Simulation summary

compound & space group & system & theory & result & lab value \\
\hline
Ta$_{3}$NbO$_{10}$ & Pm & (001) biaxial strain, ε = -2.4% & GGA-PBEsol & unit cell dimension a 6.631 Å; b-axis length 3.769 Å; cell parameter along the c axis 7.741 Å; ρ 6.990 g/cm³; mean nearest-neighbour distance 1.904 Å; shortest center-to-vertex distance in the O coordination polyhedron 1.848 Å & - \\
Mo$_{2}$S$_{3}$Te & P$\bar{6}$m2 & - & PBE+D3(BJ) & unit cell dimension a 3.227 Å; cell parameter along the c axis 24.98 Å; ρ 6.129 g/cm³; mean nearest-neighbour distance 2.484 Å; shortest center-to-vertex distance in the S coordination polyhedron 2.416 Å; distance from sulfur to the furthest atom in its first coordination sphere 2.419 Å & - \\
B1 silver monochloride & - & at 2 gigapascals & r²SCAN & unit cell dimension a 5.476 Å; ρ 5.797 g/cm³; mean nearest-neighbour distance 2.738 Å; shortest center-to-vertex distance in the Ag coordination polyhedron 2.738 Å; distance from silver to the furthest atom in its first coordination sphere 2.738 Å; volume change -3.488 % & AgCl (Fm-3m) at ambient pressure: a = 5.55 Å (298 K), density = 5.56 g/cm³ (single crystal, 293 K) \\
In$_{2}$GaSe$_{3}$ & C2/m & - & PBE+D3(BJ) & unit cell dimension a 11.42 Å; b-axis length 4.014 Å; cell parameter along the c axis 13.88 Å; ρ 5.974 g/cm³; mean nearest-neighbour distance 2.595 Å; conventional unit-cell parameter β 110.4 ° & - \\
Ir$_{2}$AgCuAl$_{12}$ & P3m1 & - & r²SCAN & unit cell dimension a 4.258 Å; cell parameter along the c axis 16.32 Å; ρ 5.699 g/cm³; mean nearest-neighbour distance 2.532 Å; shortest center-to-vertex distance in the Ir coordination polyhedron 2.459 Å; distance from iridium to the furthest atom in its first coordination sphere 2.791 Å & - \\
Ag$_{2}$Cd & I4/mmm & - & GGA-PBEsol & unit cell dimension a 3.386 Å; cell parameter along the c axis 9.248 Å; ρ 10.28 g/cm³; mean nearest-neighbour distance 2.838 Å; shortest center-to-vertex distance in the Cd coordination polyhedron 2.857 Å; distance from cadmium to the furthest atom in its first coordination sphere 3.386 Å & - \\
PdNi$_{3}$Si$_{4}$ & Pm & +1% strain applied along the [001] axis & GGA-PBEsol & unit cell dimension a 5.211 Å; b-axis length 3.368 Å; cell parameter along the c axis 5.728 Å; ρ 6.523 g/cm³; mean nearest-neighbour distance 2.301 Å; shortest center-to-vertex distance in the Si coordination polyhedron 2.237 Å & - \\
Ca$_{2}$BiTaO$_{6}$ & I4/m & - & GGA-PBE & unit cell dimension a 5.836 Å; cell parameter along the c axis 8.473 Å; ρ 6.514 g/cm³; mean nearest-neighbour distance 2.126 Å & - \\
VZn$_{2}$Ge & P4/mmm & - & GGA-PBEsol & unit cell dimension a 3.724 Å; cell parameter along the c axis 3.970 Å; ρ 7.672 g/cm³; mean nearest-neighbour distance 2.633 Å & - \\
SrPbP & P$\bar{6}$m2 & - & GGA-PBE & unit cell dimension a 4.882 Å; cell parameter along the c axis 4.347 Å; ρ 6.028 g/cm³; mean nearest-neighbour distance 3.066 Å & - \\
CsPbF2I & Pmmm & - & GGA-PBE & unit cell dimension a 4.354 Å; b-axis length 4.625 Å; cell parameter along the c axis 16.04 Å; ρ 5.192 g/cm³; mean nearest-neighbour distance 2.850 Å & - \\
Al$_{2}$GaInO$_{6}$ & Cm, monoclinic & - & LDA & unit cell dimension a 11.36 Å; b-axis length 2.984 Å; cell parameter along the c axis 6.178 Å; ρ 5.497 g/cm³; mean nearest-neighbour distance 1.869 Å; conventional unit-cell parameter β 105.2 ° & - \\
AlBN2 & R3m & +1% biaxial strain in the (0001) plane & GGA-PBEsol & unit cell dimension a 2.875 Å; cell parameter along the c axis 13.97 Å; ρ 3.277 g/cm³; mean nearest-neighbour distance 1.648 Å; shortest center-to-vertex distance in the B coordination polyhedron 1.518 Å; distance from boron to the furthest atom in its first coordination sphere 1.518 Å & - \\
Hg$_{11}$Ga$_{4}$P$_{4}$Cl$_{16}$ & C2/m & +1% strain applied along the [001] axis & LDA & unit cell dimension a 12.56 Å; b-axis length 6.999 Å; cell parameter along the c axis 21.96 Å; ρ 5.494 g/cm³; mean nearest-neighbour distance 2.260 Å; shortest center-to-vertex distance in the Ga coordination polyhedron 2.133 Å & Hg11Ga4P4Cl16 (C2/m): a = 12.762, b = 7.353, c = 22.04 Å (293 K, X-ray diffraction, on the paper's own axes) \\
Zn$_{3}$CdS$_{2}$SeTe & Cm & - & r²SCAN & unit cell dimension a 13.39 Å; b-axis length 8.122 Å; cell parameter along the c axis 9.706 Å; ρ 5.026 g/cm³; mean nearest-neighbour distance 2.427 Å; conventional unit-cell parameter β 133.5 ° & - \\
Al$_{4}$AsPSb$_{2}$ & Pm & at 4.5 gigapascals & GGA-PBE & unit cell dimension a 5.756 Å; b-axis length 4.097 Å; cell parameter along the c axis 8.227 Å; ρ 3.915 g/cm³; mean nearest-neighbour distance 2.439 Å; shortest center-to-vertex distance in the As coordination polyhedron 2.427 Å & - \\
Nb$_{2}$Mo$_{2}$SSe$_{7}$ & P3m1 & - & PBE+D3(BJ) & unit cell dimension a 3.335 Å; cell parameter along the c axis 25.06 Å; ρ 6.621 g/cm³; mean nearest-neighbour distance 2.539 Å; shortest center-to-vertex distance in the Mo coordination polyhedron 2.538 Å; distance from molybdenum to the furthest atom in its first coordination sphere 2.539 Å & - \\
Tl$_{3}$CoMnO$_{8}$ & P2$_{1}$/m & - & PBE+U & unit cell dimension a 8.074 Å; b-axis length 5.863 Å; cell parameter along the c axis 9.876 Å; conventional unit-cell parameter β 111.3 ° & - \\
SiGe & P-3m1 & - & GGA-PBE & unit cell dimension a 3.951 Å; cell parameter along the c axis 6.527 Å; ρ 3.790 g/cm³; mean nearest-neighbour distance 2.422 Å; shortest center-to-vertex distance in the Si coordination polyhedron 2.402 Å; distance from silicon to the furthest atom in its first coordination sphere 2.442 Å & - \\
Pt$_{3}$NiGe$_{2}$Si$_{2}$ & Pm & - & GGA-PBEsol & unit cell dimension a 5.580 Å; b-axis length 3.558 Å; cell parameter along the c axis 5.957 Å; ρ 11.87 g/cm³; mean nearest-neighbour distance 2.411 Å; conventional unit-cell parameter β 90.39 ° & - \\
Ag$_{3}$Cu$_{3}$Sn$_{2}$ & Pm & (100) biaxial strain, ε = -1% & GGA-PBE & unit cell dimension a 5.281 Å; b-axis length 4.552 Å; cell parameter along the c axis 5.671 Å; ρ 9.158 g/cm³; mean nearest-neighbour distance 2.770 Å; shortest center-to-vertex distance in the Sn coordination polyhedron 2.766 Å & - \\
HfVN2 & P4/mmm & spins ferromagnetic & GGA-PBEsol & unit cell dimension a 3.059 Å; cell parameter along the c axis 4.334 Å; ρ 10.54 g/cm³; mean nearest-neighbour distance 2.163 Å & - \\
CdGa2SnO6 & P-3m1 & -1% biaxial strain in the (0001) plane & PBE+D3(BJ) & unit cell dimension a 3.220 Å; cell parameter along the c axis 13.88 Å; ρ 6.214 g/cm³; mean nearest-neighbour distance 1.970 Å; shortest center-to-vertex distance in the Cd coordination polyhedron 2.279 Å; distance from cadmium to the furthest atom in its first coordination sphere 2.279 Å & - \\
TaWSe$_{2}$Te$_{2}$ & P$\bar{6}$m2 & -3% strain applied along the [1$\bar{1}$00] axis & rev-vdW-DF2 & unit cell dimension a 3.415 Å; cell parameter along the c axis 13.56 Å; ρ 9.262 g/cm³; mean nearest-neighbour distance 2.652 Å; shortest center-to-vertex distance in the Se coordination polyhedron 2.590 Å; distance from selenium to the furthest atom in its first coordination sphere 2.615 Å & - \\